{"formula": "HfZrTiN3", "sg": "P3m1", "case": "Sn substituting for Ti, under +3% of biaxial strain in the (0001) plane, 1 in 4", "xc": "DFT (PBE)", "density of states N(E) averaged over approximately E_F ± 0.4 eV [states/eV per atom]": 0.374}
{"formula": "Al5V2", "sg": "P4/mbm, No. 127", "xc": "DFT (PBEsol)", "volume per atom [Å^3/atom]": 15.4}
{"formula": "zincblende gallium(III) arsenide", "case": "(110) surface, thickness t = 10.2 Å", "xc": "rSCAN", "ionization potential [eV]": 5.26, "experimental value": "ionisation energy 5.47 eV ((110) face)"}
{"formula": "AlGaN4ScY", "sg": "Pm, No. 6", "xc": "DFT (PBEsol)", "aggregate shear-wave velocity V_S [km/s]": 2.989, "Debye temperature from elastic wave velocities [K]": 425.6}
{"formula": "CGeSi2", "sg": "P3m1, No. 156", "case": "B-on-C substitution, 1/9 substitution", "xc": "DFT (PBEsol)", "remark": "doubtful: it includes the strain energy of another functional's geometry", "substitutional energy [eV]": -1.62}
{"formula": "ordered AlP0.5As0.25Sb0.25", "sg": "Cm, No. 8", "case": "(010) surface, thickness t = 10.1 Å", "xc": "DFT (PBE)", "computed electronic band gap [eV]": 0.71}
{"formula": "ordered SnS0.5Se1.5", "sg": "Pc, No. 7", "xc": "rev-vdW-DF2", "orientationally averaged effective hole mass (harmonic average) [m0]": 1.060}
{"formula": "ordered Ga0.75Al0.25P0.25As0.75", "sg": "Cm, No. 8", "case": "(010) surface, thickness t = 7.9 Å", "xc": "r2SCAN meta-GGA", "ionization potential [eV]": 5.42}
{"formula": "AgCuIn4", "sg": "I422, No. 97", "case": "(100) surface, thickness t = 13.7 Å", "xc": "DFT (PBE)", "vacuum work function [eV]": 3.94}
{"formula": "InS (indium monosulfide)", "sg": "C2/m, No. 12", "case": "two-dimensional (2D) nanosheet, 2-layer", "xc": "PBEsol+D3(BJ)", "ionization potential [eV]": 5.84}
{"formula": "beta-InSe", "sg": "P63/mmc", "case": "sheet, 1 layer", "xc": "DFT-LDA", "ionization potential [eV]": 6.11}
{"formula": "Hf2O9Pb3Zr", "sg": "Amm2, No. 38", "xc": "DFT (PBEsol)", "electron effective mass [m0]": 0.34}